Simulation summary

We ran r2SCAN+rVV10 on C11H9F3N4O7S in P-1 and found that its volume per atom is 10.2 Å³ per atom.
We ran r2SCAN on FePdPtCu in I-4m2 and found that its volume per atom is 13.6 Å³ per atom.
We ran r2SCAN+rVV10 on Y$_8$AuSb$_3$Te$_4$ in R$\bar{3}$m and found that its volume per atom is 29.0 Å³ per atom.
When Nb$_2$Cr$_4$Si$_5$ in Ibam is calculated with r2SCAN, the volume per atom is 13.1 Å³ per atom.
We ran r2SCAN on Hf$_2$Cu$_2$In in P4/mbm and found that its volume per atom is 17.5 Å³ per atom.
We ran r2SCAN on SrLa$_3$Pd$_8$ in P3m1 and found that its volume per atom is 20.1 Å³ per atom.
We ran r2SCAN+rVV10 on Sn$_3$Se$_2$S$_2$ in C2/m and found that its volume per atom is 25.7 Å³ per atom.
When LiAg2Bi3S6 in C2/m is calculated with r2SCAN, the volume per atom is 22.1 Å³ per atom.
We ran r2SCAN on Sc$_3$IrGa$_3$Si$_2$ in P$\bar{6}$2m and found that its volume per atom is 16.9 Å³ per atom.
When Cs$_2$PdICl$_3$ in Amm2 is calculated with r2SCAN+rVV10, the volume per atom is 38.0 Å³ per atom.
We ran r2SCAN on MgTiPd$_4$Zn$_2$ in P4/mmm and found that its volume per atom is 14.7 Å³ per atom.
We ran r2SCAN+rVV10 on Cs6AuCl5 in C2/m and found that its volume per atom is 42.1 Å³ per atom.
We ran r2SCAN on LaAgGa$_2$Al in I$\bar{4}$m2 and found that its volume per atom is 20.5 Å³ per atom.
We ran r2SCAN on BaRhSbO$_6$ in P312 and found that its volume per atom is 15.4 Å³ per atom.
When TaPd$_5$Pt$_2$ in Pbam is calculated with r2SCAN, the volume per atom is 15.2 Å³ per atom.
We ran r2SCAN on Mg$_2$Ag$_5$In in Pbam and found that its volume per atom is 18.2 Å³ per atom.
We ran r2SCAN on SrHfO3 in Imma and found that its volume per atom is 13.7 Å³ per atom.
When Ni$_5$GeO$_4$(BO$_3$)$_2$ in Pmc2$_1$ is calculated with r2SCAN+U, the volume per atom is 9.3 Å³ per atom.
When PtAu$_2$Sn$_4$ in C2/m is calculated with r2SCAN, the volume per atom is 23.1 Å³ per atom.
We ran r2SCAN+rVV10 on AgW2O2F9 in P2/c and found that its volume per atom is 13.2 Å³ per atom.
We ran r2SCAN on Sr$_2$HgF$_8$ in Immm and found that its volume per atom is 13.3 Å³ per atom.
We ran r2SCAN+U on Ac$_3$WO$_7$ in Cmcm and found that its volume per atom is 16.4 Å³ per atom.
When Tl$_4$AgNp$_3$S$_8$ in R$\bar{3}$m is calculated with r2SCAN+rVV10, the volume per atom is 25.9 Å³ per atom.
When K2Na2US4 in C2/m is calculated with r2SCAN+rVV10, the volume per atom is 28.6 Å³ per atom.
We ran r2SCAN+rVV10 on OsBrCl$_4$ in P$\bar{1}$ and found that its volume per atom is 25.1 Å³ per atom.
When MoNi$_2$Rh$_2$ in C2/m is calculated with r2SCAN, the volume per atom is 12.8 Å³ per atom.
We ran r2SCAN+rVV10 on C$_{10}$H$_{14}$Cl$_2$N$_{10}$O in P2/c and found that its volume per atom is 9.8 Å³ per atom. Experiment gives it a volume of 10.00 Å³/atom (90 K, diffraction).
When La7CoAu2 in C2/c is calculated with r2SCAN, the volume per atom is 29.1 Å³ per atom.
We ran r2SCAN+rVV10 on TlTcHBr$_6$ in P1 and found that its volume per atom is 29.7 Å³ per atom.
We ran r2SCAN+rVV10 on C$_9$H$_6$Cd$_2$Cl$_3$N$_7$ in P2$_1$ and found that its volume per atom is 13.0 Å³ per atom.
We ran r2SCAN+rVV10 on SrAsSe2F in P4/nmm and found that its volume per atom is 21.9 Å³ per atom.
We ran r2SCAN on Ti$_5$ZnGa$_4$ in P4/mmm and found that its volume per atom is 15.5 Å³ per atom.